compound, symmetry, case, measured, method, volume per atom [Å^3/atom]
GaAlP2, "P-4m2, no. 115", at a pressure of 6 GPa, -, PET-MAD-S 1.6 (machine-learned potential), 19.1
Cu3Sn, I4/mmm, -, "Cu3Sn (Cmcm): volume = 14.29 Å³/atom (293 K, diffraction)", LDA, 13.4
KMgBN2, "I-4m2, no. 119", -, -, LDA, 17.5
tetragonal PtS, -, -, volume = 18.36 Å³/atom (diffraction), PBEsol, 18.3
YAlO3, "R-3c, no. 167", -, YAlO3 (P63/mmc): volume = 12.34 Å³/atom (diffraction), PBEsol, 10.0
Sc2Ge2Se7, "C2/m, no. 12", -, -, PBEsol, 26.4
PtAu2, P-3m1, -, -, PBEsol, 16.2
TaNb3W2Zn2, I4mm, -, -, r2SCAN, 16.4
Ba2Ca2Au4As3P, Cm, -, -, PET-MAD-S 1.6 (machine-learned potential), 24.4
Sr2OIBr, Ima2, -1.5% biaxial strain in the (100) plane, -, r2SCAN+SOC, 29.6
Hf4InB2P, "P-6m2, no. 187", -, -, LDA, 16.6
InS, Fmm2, -, InS (Pnnm): volume = 23.29 Å³/atom (diffraction), r2SCAN+D3(BJ), 26.8